We ran r2SCAN+rVV10 on monoclinic Ba3Ta2S8 [P2/m] and found that its atomic volume is 25.1 Å³ per atom. In experiments on it, the volume is 25.06 Å³/atom (diffraction).

We ran r2SCAN+rVV10 on triclinic BaAu2SnSeS3 [P1] and found that its atomic volume is 26.7 Å³ per atom.

When monoclinic AgSnO(AsO4) [C2/c] is calculated with r²SCAN, the atomic volume is 13.1 Å³ per atom.

When monoclinic Tb3ONSe2 [C2/m] is calculated with r²SCAN, the atomic volume is 21.0 Å³ per atom.

We ran r2SCAN+U on rhombohedral PbNiF6 [R-3] and found that its atomic volume is 13.4 Å³ per atom. In the lab, PbNiF6 (R-3) shows a volume of 13.71 Å³/atom (diffraction).

We ran r²SCAN on tetragonal CaCo2As2 [I4/mmm] and found that its atomic volume is 16.2 Å³ per atom.

We ran r²SCAN on monoclinic LuY15O24 [C2] and found that its atomic volume is 14.9 Å³ per atom.

We ran r2SCAN+rVV10 on orthorhombic AgBiSnS4 [Imma] and found that its atomic volume is 24.2 Å³ per atom.